At the PBEsol+D3(BJ) level, a sheet of As2S3 (space group P-1) (1 layer) shows an E_vac − E_VBM of 5.39 eV.
At the r²SCAN level, the (110) surface of chalcopyrite ZnSiP2 (space group I-42d) (9.5 Å film) shows an E_vac − E_VBM of 5.81 eV.
At the PBE+D3(BJ) level, a two-dimensional structure of monoclinic Sn₄Se₅S₃ (space group Cm) (1L) (remark: doubtful) shows a conduction band minimum below the vacuum level of 5.33 eV.
According to revPBE, a (110)-oriented surface of β-Lu₂Si₂O₇ (t_film = 15.8 Å) has a conduction band minimum below the vacuum level of 1.93 eV.
According to GGA-PBE, a B dopant on a C site (BC) (site 4 of 6) in trigonal WSi₂C₃ (space group P3m1) (1 of 24 replaced) has an a of 3.122 Å, a c-axis lattice parameter of 16.30 Å, a ⟨d_NN⟩ (dopant site, 4-fold coordination) of 1.920 Å and a relative change in volume per atom of 0.951 %.
In the lab, Te (P3121) shows a work function of 4.95 eV. According to GGA-PBE, a (0001)-oriented surface of t-Te (t_film = 15.9 Å) has a work function φ of 4.74 eV.
When MgSiO3 (R-3) is measured, a = 4.728, c = 13.559 Å (ilmenite type) and the density is 3.8 g/cm³ (akimotoite). According to GGA-PBE, akimotoite (MgSiO₃) has an a of 4.782 Å, a c-axis lattice parameter of 13.70 Å, a density ρ of 3.686 g/cm^3, an average nearest-neighbor distance of 1.829 Å and an average distance d_avg from Si to the 6 nearest atoms of 1.815 Å.
According to PET-OMat-S (machine-learned potential), the (111) surface of Zr3Cd (space group Pm-3m) (7.6 Å film) has a surface energy of 1.45 J m⁻².
At the LDA level, the (100) surface of WPtNi (space group Imm2) (6.8 Å film) (remark: doubtful: it includes the strain energy of another functional's geometry) shows a surface energy of 3.15 J m⁻².
According to GGA-PBEsol, a neutral vacant Cu site (VCu) in trigonal Al₂Cu (space group P3̄m1) (supercell size: 27 atoms, chemical potential limit: Al-rich) (remark: doubtful) has a ΔE_f of 0.54 eV.
At the LDA level, a neutral vacant Si site (VSi) (next to 2 Nb, 5 Si and 3 W) in monoclinic NbW₂MoSi₈ (space group P2/m) (supercell of 24 atoms) shows a mean outward relaxation of the nearest neighbours around the defect of -0.013 Å and a maximum displacement of a host atom from its unrelaxed position of 0.089 Å.
At the LAK level, cubic PdSeS (space group P2₁3) (remark: doubtful: it includes the strain energy of another functional's geometry) shows a ΔE_mix vs. Pa3̄ PdSe₂ and Pa3̄ PdS₂ of 18.44 meV per atom.
When the (110) surface of ZnS (F-43m) is measured, the ionisation energy is 7.5 eV ((110) face, photoemission). At the HSE06@PBE level, a (110)-oriented surface of zinc-blende ZnS (t_film = 7.7 Å) shows an E_vac − E_VBM of 6.93 eV.
At the GGA-PBE level, a neutral vacant Ti site (VTi) in cubic TiGa₃N₄ (space group Pm3̄m) (supercell size: 32 atoms, reference: pure elements) shows a ΔE_f of 2.19 eV.
Measurements on undoped Hf3S5Se (alloy, P-3m1) find a band gap of 1.73 eV (300 K, optical absorption edge). At the r2SCAN+D3(BJ) level, a Sc dopant on a Hf site (ScHf) (site 3 of 3) in trigonal Hf₃S₅Se (space group P3m1) (1 of 12 replaced) (remark: doubtful) shows a calculated widest gap in the density of states around E_F of 0.852 eV.
According to GGA-PBEsol, trigonal InBNSb (space group P3m1) has a bulk modulus K of 96 GPa.
When Bi2Te2Se (R-3m) is measured, the formation enthalpy is -112 kJ/mol, or -0.232 eV/atom. At the vdW-DF2 level, tetradymite-type Bi₂Te₂Se (space group R3̄m) shows a ΔH_f of -0.32 eV/atom.
According to PBE+D3(BJ), a two-dimensional structure of monoclinic CaCdBr₄ (space group P2/m) (1L) has a calculated lowest direct bandgap of 3.452 eV.
According to GGA-PBE, a (112̄0)-oriented surface of rhombohedral Cs₂PtCl₃I₃ (space group R3m) (t_film = 12.1 Å) has a calculated lowest direct bandgap of 1.247 eV.
At the GGA-PBEsol level, a (100)-oriented surface of orthorhombic Ga₅As₄Sb (space group Imm2) (t_film = 4.1 Å) shows a conduction band minimum below the vacuum level of 3.80 eV.
At the vdW-DF2 level, orthorhombic Cs₂Au₂Br₃Cl₃ (space group Fmm2) shows a calculated band gap E_g of 0.80 eV.
At the GGA-PBEsol level, a neutral In-on-Te antisite in InTe (space group I4/mcm) (32-atom cell, In-rich) shows a ΔE_f of 0.84 eV.
In experiments on Fe2As (P4/nmm), the band gap is 0 eV (metallic, no gap). At the LDA level, Cu2Sb-type Fe₂As shows a calculated band gap E_g of 0.00 eV.
According to r²SCAN, Zn3CdO4 (space group P-43m) (remark: doubtful: it includes the strain energy of another functional's geometry) has a ΔE_mix vs. F4̄3m ZnO and F4̄3m CdO of 24.56 meV per atom.